Crystal & Space group & System & measured & Theory & Remark & Conduction-band effective mass [m0] \\
\hline
T2-MgAl$_{2}$C$_{2}$ & - & (11-20)-plane biaxial strain: +0.8% & - & PBEsol & - & 0.36 \\
Ca$_{2}$ZnN$_{2}$ & I4/mmm & +1.6% equibiaxial strain in (001), other strain components zero & - & PBE & doubtful & 1.30 \\
alpha-NaCoO$_{2}$ & - & (0001)-plane biaxial strain: +0.5% & - & r2SCAN & - & 1.19 \\
Na2O & Fm-3m & - & - & LAK & - & 0.37 \\
MgGeN$_{2}$ & R-3m & (0001)-plane biaxial strain: -1.5% & - & PW91 & - & 0.40 \\
Rb3LiI4 & Pm-3m & - & - & r2SCAN & - & 0.40 \\
cubic antiperovskite K$_{3}$AuO & - & - & - & PBEsol & - & 0.34 \\
MgZn2O3 & I-4m2 & +4.5% uniaxial strain along [001] & - & RPBE+D3 & - & 0.23 \\
zinc-blende ZnTe & - & (110)-plane biaxial strain: -1.5% & unstrained ZnTe (cubic, F-43m): electron mass = 0.122 m_e & rSCAN & - & 0.12 \\
ZnSiN$_{2}$ & R3m & (0001)-plane biaxial strain: -0.75% & - & vdW-DF & - & 0.22 \\
GaAlO$_{3}$ & R3m & (0001)-plane biaxial strain: +0.5% & - & r2SCAN+D3(BJ) & - & 0.33 \\
ordered Mg$_{0.5}$Cd$_{0.5}$Se & P3m1 & - & - & PBEsol & - & 0.12 \\
NaNGeO & R3m & - & - & r2SCAN & - & 0.37 \\
zinc-blende InP & F-43m & +0.75% biaxial strain in the (001) plane & unstrained InP (F-43m): electron mass = 0.077 m_e (at Γ) & LDA & - & 0.03 \\
SrMg$_{2}$Sb$_{2}$ & P-3m1 & lattice fixed to that of CaMg$_{2}$Sb$_{2}$ & - & rev-vdW-DF2 & - & 0.25 \\
vacancy-ordered double perovskite Cs2SnCl6 & Fm-3m & - & - & GLLB-SC & - & 0.72 \\
hexagonal La$_{2}$O$_{2}$S & - & (0001)-plane biaxial strain: +2.4% & - & LDA & - & 0.98 \\
YAlN$_{2}$ & P3m1 & +3% equibiaxial strain in (0001), other strain components zero & - & r2SCAN & - & 0.23 \\
Na$_{4}$H$_{3}$I & Pm-3m & - & - & PBEsol & - & 0.49 \\
Al2PSb & P3m1 & - & - & PBEsol & doubtful: the gap is so narrow that the bands may be inverted & 0.16 \\
6H-SiC & P6$_{3}$mc & uniaxial strain ∥ [0001]: +3%, transverse dimensions constant & unstrained SiC (6H, P63mc): electron mass = 0.69 m_e & r2SCAN & - & 0.63 \\
zinc-blende CdTe & - & - & electron mass = 0.11 m_e (density-of-states) & RPBE & - & 0.07 \\
dolomite CaMgC$_{2}$O$_{6}$ & R-3 & (0001)-plane biaxial strain: -1% & - & r2SCAN & doubtful & 2.04 \\
ordered In$_{0.5}$Ga$_{0.5}$P & P3m1 & - & In0.5Ga0.5P (alloy, F-43m): electron mass = 0.092 m_e (film, optically detected cyclotron resonance) & PBE & - & 0.07 \\